formula & symmetry & system & experiment & functional & remark & highest-frequency Γ mode without LO–TO splitting [cm^-1] \\
\hline
InAl4AsSb4 & R3m & +0.75% uniaxial strain along [11-20] & - & DFT (PBEsol) & without LO-TO splitting & 347 \\
LiO & P-62m & +1% uniaxial strain along [1-100] & unstrained LiO (P63/mmc): highest zone-centre phonon 790 cm⁻¹ (powder, Raman) & DFT (PBEsol) & without LO-TO splitting & 896 \\
MnNi$_2$ & C2/m, #12 & - & - & SevenNet-0 (machine-learned potential) & not the ground state; without LO-TO splitting & 267 \\
Ag$_2$GaAlO$_4$ & Pnnm, #58 & - & - & DFT (PBEsol) & without LO-TO splitting & 711 \\
ReB2-type ruthenium diboride & - & +2% strain applied along the [0001] axis & - & DFT (PBEsol) & without LO-TO splitting & 684 \\
TiW3 & Immm & - & - & r2SCAN meta-GGA & without LO-TO splitting & 303 \\
NiCuSb$_2$ & P$\bar{3}$m1, #164 & - & - & HSE06 hybrid DFT & without LO-TO splitting & 223 \\
MgHf$_2$C & P6$_3$/mmc, #194 & - & - & PET-MAD-S 1.6 (machine-learned potential) & without LO-TO splitting & 573 \\
ZrVS$_3$Se & P3m1, #156 & - & - & r2SCAN+rVV10 & without LO-TO splitting & 370 \\
Zn2SSe & I-42d & +1% biaxial strain in the (110) plane, other dimensions held & - & MACE-MPA-0 (machine-learned potential) & without LO-TO splitting & 276 \\
HfSe$_2$ (hafnium diselenide) & Pca2$_1$, #29 & - & - & MACE-MPA-0 (machine-learned potential) & without LO-TO splitting & 188 \\
HfRuGa$_5$ & P4/mmm, #123 & - & - & HSE06 hybrid DFT & without LO-TO splitting & 277 \\
Sr$_5$MgS$_6$ & C2/m, #12 & -2.4% strain applied along the [010] axis & - & HSE06 hybrid DFT & without LO-TO splitting & 270 \\
ordered Sn$_{0.4}$Ge$_{0.2}$Si$_{0.4}$ & R$\bar{3}$m, #166 & (0001)-plane biaxial strain: +0.8% & - & r2SCAN meta-GGA & without LO-TO splitting & 401 \\
Hf$_3$Te$_2$ & I4/mmm, #139 & +1.5% (001) biaxial strain, out-of-plane dimension fixed & - & rVV10 & without LO-TO splitting & 165 \\
Ge$_3$Si$_{11}$ & R3m, #160 & +0.8% strain applied along the [1$\bar{1}$00] axis & - & DFT (PBEsol) & without LO-TO splitting & 493 \\
Ba$_2$Ca$_2$SiGeSe$_8$ & Pm, #6 & in the Ba$_2$Ca$_2$SiGeS$_8$ lattice & - & MACE-MPA-0 (machine-learned potential) & without LO-TO splitting & 448 \\
KHBr2 & R-3m & -3.6% uniaxial strain along [1-100], other dimensions held & - & DFT (PBEsol) & without LO-TO splitting & 1008 \\
Rb$_3$AuC$_4$N$_4$ & R3c, #161 & - & - & PET-OMat-S (machine-learned potential) & without LO-TO splitting & 2116 \\
BiSbAs2 & R3m & +1% uniaxial strain along [1-100] & - & r2SCAN+D3(BJ) & without LO-TO splitting & 217 \\
Mg$_5$TiSn$_2$ & C222, #21 & - & - & MACE-MPA-0 (machine-learned potential) & without LO-TO splitting & 237 \\
gamma-titanium aluminide & P4/mmm, #123 & - & - & DFT (PBEsol) & without LO-TO splitting & 311 \\
R-niobia & C2/m, #12 & -3% strain along [001], no Poisson relaxation & unstrained Nb2O5 (N, C2/m): highest zone-centre phonon 995 cm⁻¹ (298 K) & PET-OMat-S (machine-learned potential) & without LO-TO splitting & 801 \\
AlIn$_3$S$_2$Se$_4$ & Cm, #8 & - & - & HSE06 hybrid DFT & without LO-TO splitting & 477 \\